{"compound": "ordered crystalline ZnGaInO4", "system": "interstitial fluorine diffusion, singly negative", "method": "RPA+ on r²SCAN's orbitals", "remark": "this method missed its lab check", "migration barrier (along [0 1 0]) [eV]": 1.06}
{"compound": "Bi2ZnSr", "space_group": "I4/mmm", "system": "(001) face, outermost layer Sr, subsurface Bi", "method": "r²SCAN+rVV10", "work function [eV]": 2.22}
{"compound": "Gd3Bi0.5Sb0.5O3", "space_group": "C2/m", "system": "chemically disordered alloy", "method": "r2SCAN", "volume [Å³/atom]": 19.5}
{"compound": "full-Heusler GaTiCo2", "system": "(110) face, outermost layer GaTiCo2, subsurface GaTiCo2", "method": "r2SCAN", "outer atoms move out from slab middle (Co) [Å]": -0.07, "outer atoms move out from slab middle (Ga) [Å]": 0.06, "outer atoms move out from slab middle (Ti) [Å]": -0.05}
{"compound": "MnMg4O5", "space_group": "C2/m", "system": "(201) face, outermost layer a half layer of O, subsurface Mg and O", "method": "r²SCAN+U", "empty surface states below conduction bottom [eV]": 1.22, "tensile surface stress averaged over directions [N/m]": 1.9}
{"compound": "ZnRhV", "space_group": "P4/nmm", "system": "(100) face, outermost layer ZnRhV, subsurface ZnRhV", "method": "r2SCAN", "work function [eV]": 4.22}
{"compound": "orthorhombic GeS2", "space_group": "Fdd2", "system": "sulfur antisite on the germanium site, site 16b at 0.12 0.11 0.27", "method": "DD-RSH-CAM", "transition level above valence band (+2/0) [eV]": 1.79, "transition level below conduction band (+2/0) [eV]": 2.59, "transition level above valence band (0/-1) [eV]": 2.84, "transition level below conduction band (0/-1) [eV]": 1.54, "transition level above valence band (-1/-2) [eV]": 3.04, "transition level below conduction band (-1/-2) [eV]": 1.34}
{"compound": "WPdBaO6", "space_group": "P312", "system": "(11-22) face, outermost layer O, subsurface 2 O", "method": "r2SCAN", "surface energy [J/m2]": 0.86}
{"compound": "bixbyite In2O3", "space_group": "Ia-3", "system": "pair made of the fluorine interstitial and an indium vacancy defect", "method": "HSE06", "remark": "v_In–F_i(-2) can rearrange into a lower defect; the host may rearrange around v_In–F_i(-2); v_In–F_i(-4) may not be converged; v_In–F_i can rearrange into a lower defect; at or just beyond a band edge in HSE06", "transition level above valence band (-2/-4) [eV]": 2.68, "transition level below conduction band (-2/-4) [eV]": -0.07}
{"compound": "BaNdInO4", "space_group": "P21/c", "system": "(10-1) surface, ending in O over O and BaInO, from the bulk band edges", "method": "HSE06", "remark": "4f levels left out", "electron affinity [eV]": 1.93}
{"compound": "Sc2NdNa3Te6", "space_group": "C2/m", "system": "magnesium atom occupying a sodium lattice site, site 2a at 0 0 0", "method": "HSE06", "remark": "4f levels left out", "transition level above valence band (+1/0) [eV]": 1.49, "transition level below conduction band (+1/0) [eV]": 0.03}
{"compound": "PbNa2I4", "space_group": "Cmmm", "system": "tellurium atom occupying an iodine lattice site, site 4g at 0.24 0 0", "method": "DD-RSH-CAM", "transition level above valence band (+2/+1) [eV]": 0.15, "transition level below conduction band (+2/+1) [eV]": 4.24, "transition level above valence band (+1/0) [eV]": 0.85, "transition level below conduction band (+1/0) [eV]": 3.55, "transition level above valence band (0/-1) [eV]": 1.43, "transition level below conduction band (0/-1) [eV]": 2.96}
{"compound": "Bi2S6O21", "space_group": "P-1", "system": "neutral oxygen vacancy defect, site 2i at 0.23 0.7 0.03, O-rich", "method": "r2SCAN", "unrelaxed formation energy [eV]": 2.13, "change of net moment [μB]": 0.0}
{"compound": "AlCuTeS", "space_group": "Cc", "system": "magnesium atom occupying a copper lattice site", "method": "r²SCAN with HSE06 band edges", "remark": "further charges may be stable", "zero phonon line (hole capture at charge -1) [eV]": 2.04, "relaxation energy (hole capture at charge -1) [eV]": 0.86, "mean phonon energy (hole capture at charge -1) [meV]": 27, "lower bound on the Huang Rhys factor (hole capture at charge -1)": 31.2, "classical barrier to nonradiative capture (hole capture at charge -1) [eV]": 0.41, "emission peak if radiative (hole capture at charge -1) [eV]": 1.18}
{"compound": "high-temperature WLa2O6", "system": "lanthanum interstitial", "method": "HSE06", "remark": "further charges may be stable", "transition level above valence band (+3/+2) [eV]": 3.42, "transition level below conduction band (+3/+2) [eV]": 0.92, "transition level above valence band (+2/+1) [eV]": 4.12, "transition level below conduction band (+2/+1) [eV]": 0.22}
{"compound": "In2O5P", "space_group": "P-1", "method": "r2SCAN", "volume [Å³/atom]": 12.5, "measured": "volume = 12.28 Å³/atom (diffraction)"}